- Fe-Ir-Cu compound FeIr9Cu2 (P4/mmm, No. 123): PET-OMat-S (machine-learned potential) (remark: without LO-TO splitting) top zone-centre optical mode 229 cm⁻¹
- Ta3HfCN2 (Imm2, No. 44): PET-OMAD-S (machine-learned potential) (remark: without LO-TO splitting) top zone-centre optical mode 697 cm⁻¹
- Cr-Co-Ir compound Cr13CoIr2 (P4/mmm, No. 123): DFT (r2SCAN) (remark: doubtful; without LO-TO splitting) top zone-centre optical mode 314 cm⁻¹
- Co-Pd-Cu compound Co6PdCu (Pmm2, No. 25): EAM (force field) (remark: without LO-TO splitting) top zone-centre optical mode 305 cm⁻¹
- Ge2STe (R3m), +1.5% biaxial strain in the (0001) plane, other dimensions held: DFT-PBEsol (remark: without LO-TO splitting) top zone-centre optical mode 202 cm⁻¹
- Hf-Zr compound HfZr (P-6m2, No. 187): SevenNet-l3i5 (machine-learned potential) (remark: without LO-TO splitting) top zone-centre optical mode 102 cm⁻¹
- Pt-Cu compound Pt4Cu3 (I4/mmm, No. 139): DFT (r2SCAN) (remark: without LO-TO splitting) top zone-centre optical mode 242 cm⁻¹
- C18H8N4O2 (P2_1/c, No. 14), external pressure of 1 GPa: rVV10 (remark: without LO-TO splitting) top zone-centre optical mode 3144 cm⁻¹
- TaTiMo5Pd (Immm): PET-OMat-S (machine-learned potential) (remark: without LO-TO splitting) top zone-centre optical mode 270 cm⁻¹
- Au2TlInS4 (P2221): PET-MAD-S 1.6 (machine-learned potential) (remark: without LO-TO splitting) top zone-centre optical mode 341 cm⁻¹
- Sc-Mn-Ga compound ScMnGa (P4/nmm, No. 129): DFT (LDA) (remark: without LO-TO splitting) top zone-centre optical mode 270 cm⁻¹
- Sr-Pd-Ir-Al compound SrPdIrAl5 (Imm2, No. 44): hybrid DFT (HSE06) (remark: without LO-TO splitting) top zone-centre optical mode 458 cm⁻¹
- Ca5Mg4Al (P4/mmm): DFT-PBEsol (remark: without LO-TO splitting) top zone-centre optical mode 216 cm⁻¹
- RuBaSbO6 (P312, No. 149): SevenNet-0 (machine-learned potential) (remark: without LO-TO splitting) top zone-centre optical mode 587 cm⁻¹
- potassium platinum phosphide K4PtP2 (R-3m, No. 166): PET-OMat-S (machine-learned potential) (remark: without LO-TO splitting) top zone-centre optical mode 387 cm⁻¹
- Al8P5Sb3 (Amm2, No. 38): DFT-PBEsol (remark: without LO-TO splitting) top zone-centre optical mode 424 cm⁻¹
- zirconium iridium copper silicide Zr2Ir3CuSi4 (P-4m2, No. 115): PET-OMat-S (machine-learned potential) (remark: without LO-TO splitting) top zone-centre optical mode 439 cm⁻¹
- C14H4S12 (P-1, No. 2), external pressure of 4 GPa: r2SCAN+D3(BJ) (remark: without LO-TO splitting) top zone-centre optical mode 3193 cm⁻¹
- iridium boride IrB2 (Pmmn, No. 59): PET-OMat-S (machine-learned potential) (remark: without LO-TO splitting) top zone-centre optical mode 730 cm⁻¹
- HfFeLaBaO6 (I-4, No. 82): MACE-MPA-0 (machine-learned potential) (remark: not the ground state; without LO-TO splitting) top zone-centre optical mode 691 cm⁻¹
- Rh3VAs4 (Pm): DFT-PBEsol (remark: without LO-TO splitting) top zone-centre optical mode 325 cm⁻¹
- Pb3Nb2SnO9 (P-3m1): MACE-MPA-0 (machine-learned potential) (remark: without LO-TO splitting) top zone-centre optical mode 564 cm⁻¹
- Sn2SeO5 (P-42_1c, No. 114): SevenNet-0 (machine-learned potential) (remark: without LO-TO splitting) top zone-centre optical mode 788 cm⁻¹
- CO2 (Pbcn, No. 60), external pressure of 3 GPa: HSE06+D3 (remark: without LO-TO splitting) top zone-centre optical mode 2477 cm⁻¹; vs observed: CO2 (alpha-CO2 (cubic), Pa-3): highest zone-centre phonon 2344 cm⁻¹ (film, 65 K, infrared transmission spectroscopy)